DFT-PBE run on GaN, under biaxial strain of +1% in the (0001) plane finished: unit cell dimension a = 3.251 Å, cell parameter along the c axis = 5.221 Å, theoretical density = 5.818 g/cc, mean distance to the closest neighbouring atom = 1.978 Å, shortest Ga–X distance (X in the first shell) = 1.978 Å, distance from Ga to its farthest first-shell neighbor = 1.981 Å; vs lab value: unstrained GaN (P63mc): density = 6.1 g/cm³ (298 K); unstrained GaN (wurtzite, P63mc): a = 3.19, c = 5.19 Å (300 K)
DFT-PBEsol run on InGa2PAs2 (Imm2), -2% biaxial strain in the (001) plane finished: unit cell dimension a = 3.956 Å, unit-cell edge length b = 3.972 Å, cell parameter along the c axis = 17.58 Å, theoretical density = 5.229 g/cc, mean distance to the closest neighbouring atom = 2.430 Å, shortest Ga–X distance (X in the first shell) = 2.374 Å
DFT (r2SCAN) run on Al₂Cu (P4/mmm) finished: unit cell dimension a = 4.087 Å, cell parameter along the c axis = 2.848 Å, theoretical density = 4.102 g/cc, mean distance to the closest neighbouring atom = 2.491 Å; vs lab value: Al2Cu (C16, I4/mcm): density = 4.357 g/cm³
DFT-PBEsol run on Ti₂TaNbO₈ (Pm), under biaxial strain of +2.4% in the (100) plane finished: unit cell dimension a = 4.578 Å, unit-cell edge length b = 3.033 Å, cell parameter along the c axis = 9.704 Å, theoretical density = 6.131 g/cc, mean distance to the closest neighbouring atom = 1.971 Å, shortest O–X distance (X in the first shell) = 1.937 Å
DFT-PBE run on L10 MnPd (P4/mmm) finished: unit cell dimension a = 2.848 Å, cell parameter along the c axis = 3.648 Å, theoretical density = 9.055 g/cc, mean distance to the closest neighbouring atom = 2.717 Å; vs lab value: a = 2.877, c = 3.585 Å (diffraction)
DFT-PBEsol run on CoCu₂Al (Immm), under biaxial strain of -0.75% in the (001) plane finished: unit cell dimension a = 2.764 Å, unit-cell edge length b = 3.962 Å, cell parameter along the c axis = 8.337 Å, theoretical density = 7.748 g/cc, mean distance to the closest neighbouring atom = 2.415 Å, shortest Cu–X distance (X in the first shell) = 2.416 Å
DFT (r2SCAN) run on HfZrTi2Si4 (Pmmm) finished: unit cell dimension a = 3.757 Å, unit-cell edge length b = 4.543 Å, cell parameter along the c axis = 7.573 Å, theoretical density = 6.137 g/cc, mean distance to the closest neighbouring atom = 2.632 Å, shortest Ti–X distance (X in the first shell) = 2.595 Å
DFT-PBE run on Ge2SiN4 (R3m) finished: unit cell dimension a = 5.756 Å, cell parameter along the c axis = 14.09 Å, theoretical density = 5.654 g/cc, mean distance to the closest neighbouring atom = 1.881 Å, shortest Si–X distance (X in the first shell) = 1.802 Å, distance from Si to its farthest first-shell neighbor = 1.955 Å
DFT-PBE run on HfTi4Fe24 (I-43m) finished: unit cell dimension a = 8.936 Å
DFT-PBE run on Hg₂SeTe (R3m), -2% uniaxial strain parallel to [0001] finished: unit cell dimension a = 4.597 Å, cell parameter along the c axis = 21.90 Å, theoretical density = 7.552 g/cc, mean distance to the closest neighbouring atom = 2.745 Å, shortest Se–X distance (X in the first shell) = 2.692 Å, distance from Se to its farthest first-shell neighbor = 2.765 Å
DFT (r2SCAN) run on ScSnSbS₄, 2D slab finished: unit cell dimension a = 3.887 Å, mean distance to the closest neighbouring atom = 2.684 Å, vertical height h between the lowest and highest atoms = 9.607 Å
rev-vdW-DF2 run on W₃O₅Se₄ (Amm2), pressure: 1 GPa finished: unit cell dimension a = 3.732 Å, unit-cell edge length b = 7.557 Å, cell parameter along the c axis = 18.46 Å, theoretical density = 6.042 g/cc, mean distance to the closest neighbouring atom = 2.027 Å, shortest W–X distance (X in the first shell) = 1.743 Å
DFT-PBEsol run on HfZrGe₂O₈ (I4̄) finished: unit cell dimension a = 4.860 Å, cell parameter along the c axis = 10.51 Å, theoretical density = 7.264 g/cc, mean distance to the closest neighbouring atom = 1.839 Å, shortest O–X distance (X in the first shell) = 1.780 Å, distance from O to its farthest first-shell neighbor = 1.781 Å
DFT-PBE run on MgFe₂₀Al₂B₆ (Fm3̄m) finished: unit cell dimension a = 10.65 Å
DFT-PBEsol run on Pb₄C₃Ge (P4̄m2), under biaxial strain of -1.5% in the (001) plane finished: unit cell dimension a = 3.782 Å, cell parameter along the c axis = 11.87 Å, theoretical density = 9.174 g/cc, mean distance to the closest neighbouring atom = 2.357 Å, shortest Ge–X distance (X in the first shell) = 2.727 Å, distance from Ge to its farthest first-shell neighbor = 2.727 Å
DFT-PBEsol run on HfSnSSe₃, 2D slab finished: unit cell dimension a = 3.670 Å, unit-cell edge length b = 6.598 Å, mean distance to the closest neighbouring atom = 2.606 Å, vertical height h between the lowest and highest atoms = 3.171 Å, shortest Sn–X distance (X in the first shell) = 2.672 Å, distance from Sn to its farthest first-shell neighbor = 2.787 Å